DFT results

Experimentally, unstrained KSrCO3F (P-6m2) has an optical gap of 6.36 eV (single crystal, UV transmission cut-off wavelength). GGA-PBE predicts that KSrCO₃F (P-6m2, hexagonal) (uniaxial strain ∥ [0001]: -0.75%) has a calculated minimum vertical band gap of 4.224 eV.

GW (G0W0@PBE) predicts that KH (Fm-3m) has a calculated minimum vertical band gap of 5.950 eV.

HSE06@PBE predicts that Be₃HgO₄ (I-42m, tetragonal) has a calculated minimum vertical band gap of 3.279 eV.

Measurements on ZrO2 (tetragonal, P42/nmc) find a smallest direct gap of 5.87 eV (film, nanostructure, 5 nm layers in Al2O3 nanolaminate, Al2O3 absorption subtracted, optical transmission and reflection). HSE gives tetragonal ZrO₂ (under biaxial strain of +3% in the (001) plane, other dimensions fixed) a calculated minimum vertical band gap of 5.298 eV.

In the lab, unstrained MgF2 (P42/mnm) shows a band gap of 12.4 eV (reflectance). GGA-PBE predicts that rutile MgF₂ (P4₂/mnm, tetragonal) (biaxially strained by +1.6% in the (001) plane) has a calculated minimum vertical band gap of 6.735 eV.

HSE06@PBE gives Mg3Cd4HgS8 (Pm) a calculated minimum vertical band gap of 2.418 eV.

Experiment gives SnS2 (CdI2 type (C6), P-3m1) a smallest direct gap of 2.88 eV (direct transition, optical absorption). DFT-LDA predicts that SnS₂ (I-42d, tetragonal) has a calculated minimum vertical band gap of 1.432 eV.

GW (G0W0@PBE) predicts that WMo₂S₆ (Cm, monoclinic) (uniaxial strain ∥ [010]: +1.5%) has a calculated minimum vertical band gap of 1.638 eV.

GGA-PBE predicts that 3R-MoSSe (R3m) has a calculated minimum vertical band gap of 1.649 eV.

HSE06@PBE gives tetragonal BaO₂ (I4/mmm, tetragonal) (biaxially strained by +1% in the (110) plane) a calculated minimum vertical band gap of 3.982 eV.

SCAN predicts that NaLiC₂ (Imm2, orthorhombic) has a calculated minimum vertical band gap of 3.790 eV.

When unstrained WMoSe4 (alloy, P63/mmc) is measured, the smallest direct gap is 1.56 eV (optical absorption at room temperature). GFN1-xTB (tight binding) predicts that WMoSe₄ (P-6m2, hexagonal) (biaxially strained by +1.5% in the (0001) plane) has a calculated minimum vertical band gap of 1.144 eV.

HSE predicts that InGe2SbSe5 (P3m1) has a calculated minimum vertical band gap of 0.885 eV.

GGA-PBE gives Rb₂NaBiCl₆ (P4/mmm, tetragonal) a calculated minimum vertical band gap of 1.618 eV.

r²SCAN gives a 2D sheet of Al₂SeS a calculated minimum vertical band gap of 3.030 eV.

HSE06@PBE predicts that InGaAl2S6 (R3) has a calculated minimum vertical band gap of 2.281 eV.

When unstrained SiO2 (P42/mnm) is measured, the optical gap is 8.75 eV (single crystal, 290 K, optical absorption threshold). GGA-PBEsol gives SiO₂ (C2/c, monoclinic) (biaxially strained by -0.8% in the (010) plane) a calculated minimum vertical band gap of 5.471 eV.

In experiments on unstrained AlAs (F-43m), the smallest direct gap is 3.02 eV (at room temperature). PBEsol0 predicts that zinc-blende AlAs (F-43m, cubic) (under biaxial strain of +1.5% in the (001) plane, other dimensions fixed) has a calculated minimum vertical band gap of 2.881 eV.

r2SCAN+rVV10 gives GaNbC₂ (P6₃mc, hexagonal) (at the lattice parameters of GaVC₂) a calculated minimum vertical band gap of 0.559 eV.

GGA-PBEsol gives Cs₂AgTaS₄ (Fddd, orthorhombic) (uniaxial strain ∥ [100]: +1.5%) a calculated minimum vertical band gap of 2.671 eV.

HSE06@PBE gives HfZrGe₂O₈ (I-4, tetragonal) a calculated minimum vertical band gap of 5.930 eV.

HSE06@PBE gives SiGe (Imm2) (-1.5% biaxial strain in the (100) plane) a calculated minimum vertical band gap of 1.549 eV.

HSE06@PBE predicts that AlSbO₄ (P3₁21, trigonal) has a calculated minimum vertical band gap of 4.700 eV.

DFT-LDA predicts that HfZr₃O₈ (Pm, monoclinic) (biaxially strained by +2.4% in the (001) plane) has a calculated minimum vertical band gap of 4.295 eV.

When Al0.2In0.8P (P63mc) is measured, the band gap is 1.8 eV (nanostructure, 300 K, broad cathodoluminescence peak assigned to the shell). PBEsol0 gives In₄AlP₅ (R3m, rhombohedral) a calculated minimum vertical band gap of 2.253 eV.

HSE gives half-Heusler TiPtSn (under biaxial strain of +3% in the (001) plane, other dimensions fixed) a calculated minimum vertical band gap of 2.006 eV.

Experimentally, unstrained ZrTiO4 (alloy, Pbcn) has a band gap of 3.65 eV (diffuse reflectance at room temperature). GW (G0W0@PBEsol) predicts that ZrTiO4 (Cmmm) (-2.4% biaxial strain in the (100) plane) has a calculated minimum vertical band gap of 3.912 eV.

HSE predicts that InAl₃N₄ (P3m1, trigonal) (at the lattice parameters of InGa₃N₄) has a calculated minimum vertical band gap of 2.371 eV.

r²SCAN predicts that ZrSi₅C₆ (P3m1, trigonal) has a calculated minimum vertical band gap of 1.244 eV.

GGA-PBE gives SnSi3 (R3m) a calculated minimum vertical band gap of 0.276 eV.

In experiments on unstrained Nb2O5 (orthorhombic, Pbam), the band gap is 3.5 eV. GGA-PBEsol gives Nb₂O₅ (Pbam, orthorhombic) (+1% [010] uniaxial strain, lateral dimensions fixed) a calculated minimum vertical band gap of 2.561 eV.

r²SCAN predicts that a 2D sheet of HfSeTe (in-plane strain: +3%, biaxial) has a calculated minimum vertical band gap of 1.168 eV.